Crystal & Space group & Case & Theory & Remark & Top optical phonon [cm-1] & observed \\
\hline
hexagonal Zr$_{5}$AlC$_{2}$ & No. 187 & - & PET-OMat-S (machine-learned potential) & without LO-TO splitting & 544 & - \\
rhombohedral TaNb$_{2}$W$_{4}$Cr & No. 166 & - & PBEsol & without LO-TO splitting & 261 & - \\
monoclinic Y$_{3}$ScGa$_{4}$O$_{12}$ & No. 6 & - & PBEsol & without LO-TO splitting & 657 & - \\
Ba5SrLa2Sn8 & I4/mmm & - & PBEsol & without LO-TO splitting & 142 & - \\
hexagonal AuRhS$_{2}$ & No. 194 & - & SevenNet-0 (machine-learned potential) & without LO-TO splitting & 366 & - \\
tetragonal Au$_{4}$MnS$_{4}$ & No. 121 & - & MACE-MPA-0 (machine-learned potential) & without LO-TO splitting & 245 & - \\
PdAu4Ag & F-43m & - & SevenNet-l3i5 (machine-learned potential) & without LO-TO splitting & 232 & - \\
trigonal BaSiV$_{2}$O$_{8}$ & No. 164 & - & CHGNet 0.3.0 (machine-learned potential) & without LO-TO splitting & 1046 & - \\
rhombohedral Fe$_{6}$AlSi & No. 166 & - & PET-OMat-S (machine-learned potential) & without LO-TO splitting & 371 & - \\
monoclinic NbRu$_{4}$Mo & No. 12 & - & PBEsol & without LO-TO splitting & 237 & - \\
monoclinic Sc$_{6}$GeTe$_{3}$Se$_{2}$ & No. 12 & - & PBEsol & without LO-TO splitting & 263 & - \\
cubic SrWF$_{6}$ & No. 225 & - & PBEsol & without LO-TO splitting & 642 & - \\
tetragonal Gd$_{4}$BiSbS$_{4}$ & No. 123 & - & PBEsol & without LO-TO splitting & 325 & - \\
orthorhombic Sn$_{3}$GaN & No. 63 & - & r2SCAN & without LO-TO splitting & 188 & - \\
orthorhombic SiCl$_{2}$F$_{3}$I & No. 64 & at 2 gigapascals & PET-MAD-S 1.6+D3(BJ) (machine-learned potential) & without LO-TO splitting & 1026 & - \\
tetragonal MnCo$_{2}$Tl$_{3}$ & No. 123 & - & MACE-MPA-0 (machine-learned potential) & without LO-TO splitting & 145 & - \\
MgLi2TiS4 & I-42m & - & PBEsol & without LO-TO splitting & 436 & - \\
hexagonal Pb$_{3}$Si$_{3}$N$_{8}$ & No. 174 & - & GAM & without LO-TO splitting & 868 & - \\
BaAs & P-6m2 & - & PET-MAD-S 1.6 (machine-learned potential) & without LO-TO splitting & 191 & - \\
monoclinic Hf$_{6}$Si$_{2}$BC & No. 12 & - & PET-OMat-S (machine-learned potential) & without LO-TO splitting & 611 & - \\
hexagonal YbAu$_{3}$B$_{2}$ & No. 191 & - & MACE-MPA-0 (machine-learned potential) & doubtful: it relaxed to a cell whose proportions differ from the given one's by over 8%; without LO-TO splitting & 414 & - \\
triclinic Fe$_{4}$Sb$_{5}$O$_{13}$ & No. 2 & - & MACE-MPA-0 (machine-learned potential) & not the ground state; without LO-TO splitting & 650 & - \\
orthorhombic C$_{12}$H$_{14}$Ru & No. 19 & at 4.5 gigapascals & rVV10 & without LO-TO splitting & 3168 & - \\
tetragonal Ru$_{2}$CoPt$_{4}$Al & No. 123 & - & PET-OMat-S (machine-learned potential) & not the ground state; without LO-TO splitting & 258 & - \\
tetragonal Sc$_{2}$CoIn & No. 123 & - & LDA & doubtful; without LO-TO splitting & 261 & - \\
tetragonal Ru$_{8}$Cu & No. 139 & - & PET-OMat-S (machine-learned potential) & without LO-TO splitting & 233 & - \\
tetragonal Na$_{2}$MgGeS$_{4}$ & No. 121 & - & PBEsol & without LO-TO splitting & 400 & - \\
monoclinic C$_{6}$H$_{6}$BrN & No. 11 & at 6 gigapascals & PET-OMAD-S+D3(BJ) (machine-learned potential) & without LO-TO splitting & 3118 & - \\
monoclinic Zr$_{2}$OsSi$_{2}$ & No. 12 & - & PBEsol & without LO-TO splitting & 449 & - \\
cubic MoReIrGe & No. 216 & - & PBEsol & without LO-TO splitting & 213 & - \\
Si & C2/m & - & PBEsol & without LO-TO splitting & 531 & Si (diamond cubic, Fd-3m): highest zone-centre phonon 520 cm⁻¹ (single crystal, micro-Raman) \\
monoclinic C$_{2}$H$_{7}$ClN$_{4}$O$_{5}$ & No. 14 & at 4 gigapascals & rVV10 & without LO-TO splitting & 3535 & - \\